Calculated properties

Si6C in R3m (-2.25% uniaxial strain along [11-20]) was studied in PET-OMat-S (machine-learned potential), where its energy relative to the unstrained cell equals 4.136 meV/atom and its uniaxial stress, positive in tension equals -3.318 GPa. Within GGA-PBEsol, rock-salt CsF ((001)-plane biaxial strain: +4.5%, cell clamped out of plane) is found to have a mean distance to the nearest neighbour of 2.980 Å, a shortest distance from F to its first shell of neighbours of 2.980 Å and a longest distance from F to its first shell of neighbours of 3.114 Å. Within r²SCAN, NaNbS2 in P6_3/mmc ((0001)-plane biaxial strain: -1.5%) is found to have a calculated band gap of 0.82 eV. Within PBE0, SnO2 in P3_221 is found to have a calculated smallest direct gap of 4.135 eV. Experiment gives SnO2 (P42/mnm) a band gap of 3.6 eV (n-type). Within MACE-MPA-0 (machine-learned potential), Ba2TiSi2O8 in P4bm is found to have a volume of 15.3 Å³/atom. In experiments on it, the volume is 14.54 Å³/atom (diffraction). ZrBeSi in P63/mmc (+1.5% biaxial strain in the (10-10) plane) was studied in LDA, where its calculated band gap equals 0.00 eV. Within GGA-PBEsol, RbNbF3 in Pm-3m (at 16 gigapascals) is found to have a density of states within about 0.2 eV of the Fermi level of 0.955 states/eV per atom. AlBNP in P3m1 ((0001)-plane biaxial strain: +2%) was studied in GGA-PBE (remark: without LO-TO splitting), where its highest zone-center phonon equals 816 cm-1. Ag2PbGeTe4 in Ama2 (-2.4% biaxial strain in the (001) plane, other dimensions held) was studied in TPSS, where its calculated smallest direct gap equals 0.432 eV. Within GGA-PBEsol, a 2D sheet of MoO3 is found to have an ionization potential of 8.47 eV. Within LDA, TaWSe4 in P-3m1 (remark: doubtful: it includes the strain energy of another functional's geometry) is found to have a formation energy of -0.70 eV/atom. Ga3Al2Sb5 in R3m (at 1.5 GPa) was studied in BLYP, where its volume equals 31.2 Å³/atom. Within MACE-MPA-0 (machine-learned potential), Ti2Ta2Ru5Al in Amm2 (-1% uniaxial strain along [001]) is found to have an energy relative to the unstrained cell of 1.184 meV/atom and a uniaxial stress, positive in tension of -2.548 GPa. ordered Sn0.2Si0.8C in P3m1 ((0001)-plane biaxial strain: +1.5%) was studied in GGA-PBEsol, where its strain normal to the (0001) plane equals -0.383 %. Within GGA-PBEsol, FeBiI in Pmn2_1 (uniaxially strained by -2.25% along [001]) is found to have a volume of 23.4 Å³/atom. Within r²SCAN, Ir3NiO6 in Cmmm is found to have a largest spin moment on one atom of 1.640 μB. Within LDA, KYTiTaO6 in P4mm is found to have a density of states within about 0.2 eV of the Fermi level of 0.274 states/eV per atom. Within r²SCAN, Al3As2Sb in P3m1 (remark: doubtful: it includes the strain energy of another functional's geometry) is found to have a formation energy of -0.46 eV/atom. Within RPBE, Sc2O2Te in I4/mmm is found to have an elastic constant C33 of 132.9 GPa, an elastic constant C44 of 14.97 GPa, a Poisson's ratio (Hill average) of 0.304, a longitudinal speed of sound in a polycrystal of 5.224 km/s, a transverse speed of sound in a polycrystal of 2.773 km/s and an elastic Debye temperature of 358.6 K. cubic LaTiO3 ((001)-plane biaxial strain: -1.2%) was studied in GGA-PBEsol, where its density of states within about 0.2 eV of the Fermi level equals 0.376 states/eV per atom, its energy relative to the unstrained cell equals 3.997 meV/atom and its mean in-plane stress, positive in tension equals -4.605 GPa. RuNiGe2 in P4/mmm was studied in GGA-PBE, where its lattice constant a equals 3.053 Å, its lattice constant c equals 5.818 Å, its density equals 9.341 g/cm³, its mean distance to the nearest neighbour equals 2.587 Å, its shortest distance from Ge to its first shell of neighbours equals 2.570 Å and its longest distance from Ge to its first shell of neighbours equals 3.053 Å. Within r²SCAN, Ru2Cu in Fm-3m is found to have a density of states within about 0.2 eV of the Fermi level of 1.487 states/eV per atom and a mean Fermi velocity of 3.596 10⁵ m/s. B2 NiAl (+2% [110] uniaxial strain, lateral dimensions fixed) was studied in GGA-PBE, where its density of states within about 0.2 eV of the Fermi level equals 0.434 states/eV per atom, its mean Fermi velocity equals 6.826 10⁵ m/s, its energy relative to the unstrained cell equals 4.185 meV/atom and its uniaxial stress, positive in tension equals 5.598 GPa. Within r²SCAN, AuPb2Ge2 in Aea2 is found to have a calculated band gap of 0.00 eV. Within vdW-DF-C09, WRh in Pm-3m is found to have a formation energy of 0.39 eV/atom. MgCd2SeTe2 in P3m1 was studied in GW (G₀W₀@PBE), where its calculated smallest direct gap equals 1.077 eV. Lu2HgS4 in Fd-3m was studied in GGA-PBE, where its calculated smallest direct gap equals 0.370 eV. Within GGA-PBEsol, antifluorite Mg2Ge is found to have a volume of 21.4 Å³/atom. A 2D sheet of GeS (in-plane uniaxial ε = -0.8%, ⊥ shortest lattice translation) was studied in GGA-PBEsol, where its electron effective mass equals 0.17 m_e. Within PW91, FeB-type TiSi in Pnma (at 7.5 GPa) is found to have a density of states within about 0.2 eV of the Fermi level of 0.280 states/eV per atom. Within GGA-PBEsol, a 2D sheet of ScTe3 is found to have a work function of 5.05 eV. Pb2ScTaS6 in Pmna was studied in HSEsol (remark: doubtful: it includes the strain energy of another functional's geometry), where its energy relative to the C2/m order equals 21.10 meV/atom.